Computed values

crystal	space group	case	theory	remark	calculated band gap [eV]	lab value
CS2	P42/mnm	+2.25% biaxial strain parallel to (001), zero out-of-plane strain	r²SCAN+rVV10	-	3.2	-
Cu6Ni	R-3	-	PBEsol+SOC	-	0.0	-
TiSi2-type Al2Ru	-	under biaxial strain of -2% in the (001) plane	HSE12	-	0.7	unstrained Al2Ru (Fddd): band gap 0.3 eV (polycrystal, 95% dense, Arrhenius fit of resistivity above 500 K)
Sn3Sr4O10	I4/mmm	+2.4% biaxial strain parallel to (100), zero out-of-plane strain	HSE06	-	3.0	-
CSe2	Pbcn	-	HSE06	-	2.7	-
BSe	R-3m	at 2 GPa	HSE06+D3	-	2.5	-
LiSc2Mg2	I4/mmm	under biaxial strain of +1% in the (100) plane	PBEsol	-	0.0	-
Au2Sr2PAs	P-6m2	+2.4% [11-20] uniaxial strain, lateral dimensions fixed	GAM	-	0.0	-
PdUAs2	P4/nmm	-	HSE06	-	0.0	-
Cd2RbCsSbAs	Imm2	-	HSE06	-	0.5	-
Mg2Hg3Te5	R-3m	-	HSE06	-	0.0	-
AlMnGe	Pmmn	spin-parallel state	HSE06	-	0.0	AlMnGe (P4/nmm): band gap 0 eV (metallic, no gap)
C4O2Se4	P21/c	-	r²SCAN+D3(BJ)	-	2.6	-
Sn2Co	I4/mcm	under biaxial strain of +1.6% in the (100) plane	r2SCAN	-	0.0	-
AuAgGeO2	C2/c	-	HSE06	-	1.9	-
SnSi5	R32	at the lattice parameters of GeSi5	PBEsol	doubtful: the gap is so narrow that the bands may be crossed or inverted	0.1	-
Nb2HfP	Cmcm	-	LDA (VWN)	-	0.0	-
Cd2MgTe3	Imm2	-	HSEsol	-	2.0	-
Ti3PbO7	P21/m	-3% [100] uniaxial strain	HSE06	-	3.3	-
NSe2	Im-3	-	rev-vdW-DF2	doubtful: the gap is so narrow that the bands may be crossed or inverted	0.1	-
Ni4Cu5Al3	P3m1	-	HISS+SOC	-	0.0	-
Ni2Pt3CoSi3	Imm2	-	HISS	-	0.0	-
Pd2Ni3GeSi3	Amm2	+3.6% shear strain between [010] and [100]	TASK	-	0.0	-
RhRb3H6	Fm-3m	at 1.5 GPa	DSH	-	6.2	-
FeLa2Te	R-3m	-	HSE06	-	0.0	-
In4Pd3	R-3m	-	vdW-DF2	-	0.0	-
WAl5	R32	-2% biaxial strain in the (10-10) plane	LDA+SOC	-	0.0	-
Zr2InN	P63/mmc	+1% uniaxial strain along [0001], other dimensions held	HISS	-	0.0	-
Ga5PAs4	Imm2	under biaxial strain of +1.5% in the (001) plane	PBEsol	-	0.5	unstrained GaP0.2As0.8 (alloy, F-43m): band gap 1.65 eV (300 K, direct, electroreflectance)
SnCsI3	Cmcm	-	GW (G₀W₀@r²SCAN)	-	2.9	-
Sn2PbSrK2O7	P3	-	PBEsol	-	2.8	-
Al5Ga2P4As3	R3m	at the lattice parameters of In2Al5P4As3	HSE06	-	2.0	-